Computed values

At the MACE-MPA-0 (machine-learned potential) level, Cd₂MgZnO₄ in #115 (periodic 2/2 multilayer) shows a formation energy per atom of -1.63 eV atom⁻¹.
At the GGA-PBE level, Zn₂STe in #115 shows a conduction-band effective mass of 0.13 mₑ.
At the GGA-PBEsol level, HfZrO4 in I-4m2 (1 + 1 superlattice) shows a conduction-band effective mass of 0.64 mₑ.
At the GGA-PBEsol level, Y₂TaNbO₈ in #3 (periodic 1/1 multilayer) shows a formation energy per atom of -3.34 eV atom⁻¹.
At the PBE+D3(BJ) level, MgCdCl₄ in #12 shows a lattice parameter along the a axis of 11.84 angstrom, a lattice parameter b of 3.722 angstrom, a lattice constant c of 6.497 angstrom, a ρ_calc of 3.286 g/cm3, an average nearest-neighbor distance of 2.538 angstrom and a β angle of the conventional unit cell of 100.6 deg.
According to MACE-MPA-0 (machine-learned potential), Hf3Ta3Ti2 in Pmmm (1 + 1 superlattice) (remark: doubtful: it relaxed to a cell whose proportions differ from the given one's by over 8%) has a V/N of 19.3 A^3/atom.
According to PET-OMat-S (machine-learned potential), PtRuNi₂Ge₄ in #6 has a formation energy per atom of -0.31 eV atom⁻¹.
In experiments on WSSe (P3m1), the optical gap is 1.89 eV (film, 1 layer, 4 K, reflectance contrast and photoluminescence). At the HSE level, 2H-WSSe shows a computed band gap of 1.35 eV.
At the GGA-PBEsol level, LaYO₃ in #156 (periodic 1/1 multilayer) shows a ρ_calc of 6.263 g/cm3, an average nearest-neighbor distance of 2.308 angstrom, a lattice parameter along the a axis of 3.779 angstrom, a lattice constant c of 5.913 angstrom, an avg. distance from La to its 7 NNs of 2.468 angstrom and an avg. distance from Y to its 7 NNs of 2.411 angstrom.
At the PBE0@PBE level, SnGeSeS in #8 (periodic 2/2 multilayer) (remark: doubtful: the step to a band edge, which was taken from another method's bands, may not hold here) shows a computed band gap of 0.98 eV.
At the LDA level, a freestanding sheet of ScSbSe₂Te (bilayer, 180° twist, Te on top of Se) shows a computed band gap of 0.00 eV.
According to PET-OMAD-S (machine-learned potential), Y₂Al₂SiGe in #38 (periodic 1/1 multilayer) has a polycrystalline shear modulus in the Voigt-Reuss-Hill approximation of 58.88 GPa, a Young's modulus E in the Hill approximation of 143.7 GPa and a highest phonon frequency at q = 0 for the cell used in the calculation of 322.8 cm-1.
At the r²SCAN+D3(BJ) level, a freestanding sheet of In₂S₃ (bilayer, 180° twist, S on top of S) shows an ionization energy of 7.17 eV.
At the PW91+U level, SrEuTl₄ in #187 (periodic 1/1 multilayer) shows a largest atomic spin magnetic moment of 6.899 μB.
According to GGA-PBE, Ni₆FePt in #166 (periodic 2/2 multilayer) has a ρ_calc of 10.72 g/cm3, an average nearest-neighbor distance of 2.498 angstrom, a lattice parameter along the a axis of 5.101 angstrom, a lattice constant c of 24.88 angstrom, an avg. distance from Fe to its 12 NNs of 2.521 angstrom and an avg. distance from Pt to its 12 NNs of 2.573 angstrom.
According to GGA-PBE, Ni₇Sn₂Si₂ in #156 (periodic 4/4 multilayer) has a V/N of 13.3 A^3/atom.